Computed values

crystal, space group, theory, result, expt.
LaBiOS2, P4/nmm, HSE06+D3, calculated minimum vertical gap between the valence and conduction bands 1.18 eV; theoretical density 6.51 g/cm^3; energy above the lowest-energy combination of other phases 9 meV atom⁻¹, "band gap = 1.1 eV (layered BiS2-type, ceramic, 300 K, ultraviolet photoemission)"
RbCrO3F, Cc, HSE06 hybrid DFT, calculated minimum vertical gap between the valence and conduction bands 4.34 eV, -
ordered AuI0.5Br0.5, P4_2cm, HSE06 hybrid DFT, calculated minimum vertical gap between the valence and conduction bands 2.41 eV, -
Pb2BiSbO6, R-3, HSE06 hybrid DFT, calculated minimum vertical gap between the valence and conduction bands 3.22 eV, -
Ba2UTiO6, I4/mmm, r2SCAN+U, calculated minimum vertical gap between the valence and conduction bands 1.02 eV, -
CuC6N2H8Cl, C2/c, r2SCAN+rVV10, calculated minimum vertical gap between the valence and conduction bands 1.49 eV, -
lithium indium diselenide (LiInSe2), Ibam, HSE06 hybrid DFT, calculated minimum vertical gap between the valence and conduction bands 2.50 eV, "LiInSe2 (Pna21): band gap = 2.83 eV (300 K, UV-vis-NIR transmission)"
InWO3F3, R3, HSE06 hybrid DFT, calculated minimum vertical gap between the valence and conduction bands 5.81 eV, -
lutetium oxychloride (LuOCl), P4/nmm, HSE06 hybrid DFT, calculated minimum vertical gap between the valence and conduction bands 6.28 eV, -
RbBa2CuC6, P-6m2, HSE06 hybrid DFT, calculated minimum vertical gap between the valence and conduction bands 3.47 eV; theoretical density 2.74 g/cm^3, -
MgSiO2(OH)2, Pm, r2SCAN+D3, calculated minimum vertical gap between the valence and conduction bands 5.38 eV, -
Cs2AgNbSe4, Fddd, r2SCAN+rVV10, calculated minimum vertical gap between the valence and conduction bands 2.14 eV, -
Ag3NbSe3S, R3m, HSE06 hybrid DFT, calculated minimum vertical gap between the valence and conduction bands 2.64 eV, -
CsAuO, Cmcm, HSE06 hybrid DFT, calculated minimum vertical gap between the valence and conduction bands 2.71 eV, -
Y2MgS4, Cmc2_1, HSE06 hybrid DFT, calculated minimum vertical gap between the valence and conduction bands 2.70 eV; theoretical density 3.64 g/cm^3; energy above the lowest-energy combination of other phases 26 meV atom⁻¹, "density = 3.63 g/cm³ (MnY2S4 type, X-ray)"
NbReS2Br2, Imm2, HSE06 hybrid DFT, calculated minimum vertical gap between the valence and conduction bands 0.99 eV, -
RbCrO2, R-3m, r2SCAN+U, calculated minimum vertical gap between the valence and conduction bands 3.05 eV, -
mercury polonide (HgPo), P3_121, HSE06 hybrid DFT, calculated minimum vertical gap between the valence and conduction bands 0.63 eV, -
GdAgF4, I4_1/amd, r2SCAN meta-GGA, calculated minimum vertical gap between the valence and conduction bands 3.04 eV, -
Li3AsSe4, I-42m, r2SCANh, calculated minimum vertical gap between the valence and conduction bands 2.40 eV; theoretical density 3.59 g/cm^3; energy above the lowest-energy combination of other phases 12 meV atom⁻¹, -
CaCeO3, Pnma, r2SCAN meta-GGA, calculated minimum vertical gap between the valence and conduction bands 2.63 eV, -
Ta2NbBr2Cl5, C2/m, HSE06 hybrid DFT, calculated minimum vertical gap between the valence and conduction bands 1.50 eV, -
copper niobium selenide (Cu3NbSe4), I-42m, HSE06 hybrid DFT, calculated minimum vertical gap between the valence and conduction bands 1.91 eV, "Cu3NbSe4 (P-43m): smallest direct gap = 2.45 eV (powder, optical absorption)"
alpha-vanadium pentoxide, -, HSE06 hybrid DFT, calculated minimum vertical gap between the valence and conduction bands 3.63 eV, "smallest direct gap = 2.3 eV (powder, diffuse reflectance)"
CsAuIBr2, I4/mmm, HSE06 hybrid DFT, calculated minimum vertical gap between the valence and conduction bands 0.97 eV, -
T-yttrium tantalate, -, HSE06 hybrid DFT, calculated minimum vertical gap between the valence and conduction bands 6.38 eV, YTaO4 (C2/c): band gap = 5.0 eV (transmittance)
Rb2LiIrI6, P-3m1, HSE06 hybrid DFT, calculated minimum vertical gap between the valence and conduction bands 2.59 eV, -
BaZrN2, P4/nmm, r2SCAN+rVV10, calculated minimum vertical gap between the valence and conduction bands 1.43 eV, "smallest direct gap = 1.99 eV (298 K, diffuse reflectance)"
RbK5S3, Imm2, HSE06 hybrid DFT, calculated minimum vertical gap between the valence and conduction bands 3.30 eV, -
PaOF3, P3, HSE06 hybrid DFT, calculated minimum vertical gap between the valence and conduction bands 5.19 eV, -
lithium tetraselenophosphate (Li3PSe4), Pmn2_1, GGA-PBE, calculated minimum vertical gap between the valence and conduction bands 1.91 eV, -
BaCaSn, P4/nmm, HSE06 hybrid DFT, calculated minimum vertical gap between the valence and conduction bands 0.65 eV, -